Calculated properties

BiPd in Cmc2_1, +0.5% uniaxial strain along [100] by SevenNet-0 (machine-learned potential) → energy relative to the unstrained cell 0.053 meV/atom, uniaxial stress, positive in tension 0.155 GPa
ilmenite-type LN in R-3 by GGA-PBEsol → energy of formation -2.65 eV/atom; vs observed: LiNbO3 (R3c): formation enthalpy = -1338 kJ/mol
ordered HfSe1.75Te0.25 in Pm by PBE+D3(BJ) → volume 24.8 Å³/atom
cubic barium tin oxide in Pm-3m, -0.5% uniaxial strain along [001] by rigid-ion Morse (force field) → volume 14.0 Å³/atom; vs observed: unstrained BaSnO3 (Pm-3m): volume = 13.87 Å³/atom (diffraction)
FeNi2 in Fmmm by GGA-PBEsol → net moment 1.29 μB/atom; vs observed: FeNi2 (alloy, Fm-3m): saturation moment per atom = 1.444 μB (2 K, SQUID)
ordered In0.5Ga0.5Se0.5Te0.5 in Cm, -1.5% biaxial strain in the (100) plane by PET-OMAD-S+D3(BJ) (machine-learned potential) → volume 27.0 Å³/atom
fluorite-type CoSi2 in Fm-3m, +2.4% biaxial strain in the (001) plane by CHGNet 0.3.0 (machine-learned potential) (remark: without LO-TO splitting) → top optical phonon 155 cm-1
LaIr3Si2 in P6/mmm by LDA → density of states within about 0.2 eV of the Fermi level 0.319 states/eV per atom
CdZnS2 in P3m1, P3m1 order with 12% unlike pairs by LDA → computed band gap 1.29 eV
LuNbO2Se2 in P-4m2, at 4 GPa by MACE-MPA-0 (machine-learned potential) → volume 19.2 Å³/atom
Pb3ZrTi2O9 in P4mm, -0.5% uniaxial strain along [001] by PW91 → mean electron mass 0.79 m_e
Al3P2As in P3m1, -1.6% biaxial strain in the (0001) plane by r²SCAN → volume 20.8 Å³/atom